{"compound": "Y₃Ru₂Ga", "space_group": "No. 123", "method": "DFT (r2SCAN)", "magnitude of C_Q(Ga) [MHz]": 3.27, "highest ν_NQR(Ga) [MHz]": 1.63}
{"compound": "Ni₂ScGeO₆", "space_group": "No. 1", "method": "r2SCAN+U", "electric field gradient V_zz at Sc [×10²¹ V/m²]": 1.36, "Sc-site field-gradient asymmetry parameter": 0.26, "magnitude of C_Q(Sc) [MHz]": 7.23, "highest ν_NQR(Sc) [MHz]": 1.54, "electric field gradient V_zz at Ge [×10²¹ V/m²]": 4.37, "Ge-site field-gradient asymmetry parameter": 0.41}
{"compound": "MnFe₂(PO₄)₃", "space_group": "No. 6", "method": "r2SCAN+U", "shortest P–O distance [Å]": 1.51, "shortest Mn–O distance [Å]": 1.86, "shortest Fe–O distance [Å]": 1.91}
{"compound": "NiRuGa₂", "space_group": "No. 123", "method": "DFT (r2SCAN)", "mean atomic volume [Å³ per atom]": 12.8}
{"compound": "rubidium hexachlorostannate(IV)", "space_group": "No. 225", "method": "r2SCAN+rVV10", "calculated minimum direct energy gap [eV]": 2.93, "calculated band gap including spin-orbit coupling [eV]": 2.91, "lab value": "optical gap = 4.42 eV (powder, diffuse reflectance)"}
{"compound": "Ba₄Pt₃", "space_group": "No. 220", "method": "DFT (r2SCAN)", "calculated band gap including spin-orbit coupling [eV]": 0.00}
{"compound": "Ba2CeWO6", "space_group": "P-1", "method": "r2SCAN+U", "magnetic moment [μB/atom]": 0.00}
{"compound": "caesium manganate", "space_group": "No. 9", "method": "r2SCAN+U", "energy above the ground-state hull [meV atom⁻¹]": 33, "density [g/cm^3]": 4.26}
{"compound": "Ti₃Zn₄Ga₂", "space_group": "No. 12", "method": "DFT (r2SCAN)", "unscreened Drude plasma frequency ħω_p [eV]": 3.20, "smallest eigenvalue of the unscreened plasma frequency tensor [eV]": 2.31, "lowest plasmon energy [eV]": 15.52, "α_s (opaque sample) [%]": 49, "visible transmittance T_vis at a film thickness of 10 nm [%]": 33, "spectral extent of optical hyperbolicity [eV]": 0.00}
{"compound": "Mn3Fe3Si2", "space_group": "R3m", "method": "DFT (r2SCAN)", "average Bader charge of Mn [e]": 0.31, "average Bader charge of Fe [e]": 0.03, "average Bader charge of Si [e]": -0.51}
{"compound": "Au₄Si", "space_group": "No. 20", "method": "DFT (r2SCAN)", "perceptual lightness L*": 84, "a* value": -1, "b* (CIELAB color)": 8, "CIE 1976 a,b chroma": 8}
{"compound": "Sc3Np(BO3)4", "space_group": "R3", "method": "r2SCAN+U", "mean atomic volume [Å³ per atom]": 11.0}